| crystal | space group | case | functional | remark | result | measured |
|---|---|---|---|---|---|---|
| Li2CdSiSe4 | I-4 | - | PBE+D3(BJ) | - | formation enthalpy -0.8 eV/atom | - |
| ordered SrHf0.5Zr0.5O3 | P4/mbm | - | PBEsol | doubtful: it includes the strain energy of another functional's geometry | formation enthalpy -3.4 eV/atom | - |
| AgInW2O8 | P2 | - | PBEsol | - | formation enthalpy -1.8 eV/atom | - |
| MgSiSb2 | Pna21 | - | MACE-MPA-0 (machine-learned potential) | - | V/N 31 A^3/atom | - |
| Pb2NiV2O8 | P21/m | - | PBE+U | - | formation enthalpy -2.0 eV/atom | - |
| Ga4As3Bi | Pmm2 | - | PBE | doubtful | DOS within ~0.2 eV of EF 0.023 states/eV per atom | - |
| CuCrSiO4 | Pnma | - | PBE+U | - | max. atomic spin moment ms 3.070 μB | - |
| wurtzite SiGe | P63mc | +1.2% biaxial strain in the (0001) plane | PBEsol | - | computed E_gap 0.2 eV | Si0.5Ge0.5 (alloy, amorphous): optical gap = 1.43 eV (film, hydrogenated a-Si,Ge:H, about 50 at.% Ge, magnetron sputtered, Tauc plot) |
| LiSrAlF6 | P312 | - | GW (G0W0@PBEsol) | - | computed direct gap Eg,dir 11.64 eV | LiSrAlF6 (P-31c): optical gap = 10.4 eV (optical absorption edge) |
| TaAg | P4/nmm | - | r2SCAN | - | density 13.53 g/cm^3; average nearest-neighbor distance 2.793 angstrom; a-axis length 3.403 angstrom; c-axis length 6.121 angstrom; ⟨d⟩ from the Ta site to its 14 NNs 3.038 angstrom | - |
| Zr2VRu3Si3 | Amm2 | +3.6% [100]/[010] shear strain | PBE | doubtful: differences from other cells or methods may come from unequal k-meshes, smearings or other settings | max. atomic spin moment ms 0.961 μB | - |
| AuGaC2O6 | R-3 | - | r2SCAN | - | CBM effective mass 0.82 m_e | - |
| Na2Al2SiSb | P4mm | at the lattice parameters of Na2Al2SiGe | revTPSS | doubtful | DOS within ~0.2 eV of EF 0.298 states/eV per atom | - |
| delta-NbN | - | at the lattice parameters of HfN | PBE | - | average nearest-neighbor distance 2.267 angstrom; ⟨d⟩ from the Nb site to its 6 NNs 2.267 angstrom | - |
| wurtzite GaP | P63mc | - | PBE | - | V/N 21 A^3/atom | GaP (F-43m): volume = 20.24 Å³/atom (diffraction) |
| LaYN2 | P4/mmm | - | LDA | doubtful | DOS within ~0.2 eV of EF 0.115 states/eV per atom | - |
| ZrTa2Si6 | C222 | - | PBE | - | DOS within ~0.2 eV of EF 0.215 states/eV per atom | - |
| ordered CsSn0.5Ge0.5Br1.5Cl1.5 | Pmmm | +3% isotropic strain within the (001) plane | HSE06 | - | computed E_gap 0.7 eV | - |
| β-Y2Si2O7 | C2/m | +1.5% strain applied along the [010] axis | GW (G0W0@PBE) | - | computed E_gap 6.8 eV | - |
| SnGe3 | P63mc | +0.5% biaxial strain in the (0001) plane | r2SCAN | - | total energy per atom referenced to zero strain 0.502 meV per atom; average in-plane stress (tensile positive) 0.604 GPa | - |
| CrTi2HfN4 | P2/m | (001) in-plane biaxial strain of +1.6%, no out-of-plane cell relaxation | LDA | - | average nearest-neighbor distance 2.111 angstrom; shortest Cr nearest-neighbour distance 2.122 angstrom; maximum first-shell bond length around chromium 2.129 angstrom | - |
| LaYO3 | P3m1 | - | PBEsol | - | CBM effective mass 0.97 m_e | - |
| TiSn2Se6 | - | sheet, +3% uniaxial strain along a shortest lattice vector | PBE | - | total energy per atom referenced to zero strain 1.840 meV per atom; in-plane uniaxial stress (+ tensile, − compressive) 0.862 N/m | - |
| In3SbP2 | I-4m2 | (110) in-plane biaxial strain of -1.5%, no out-of-plane cell relaxation | PET-OMat-S (machine-learned potential) | - | frequency of the lowest Γ-point optical mode (negative values denote imaginary frequencies) 40.90 cm^-1 | - |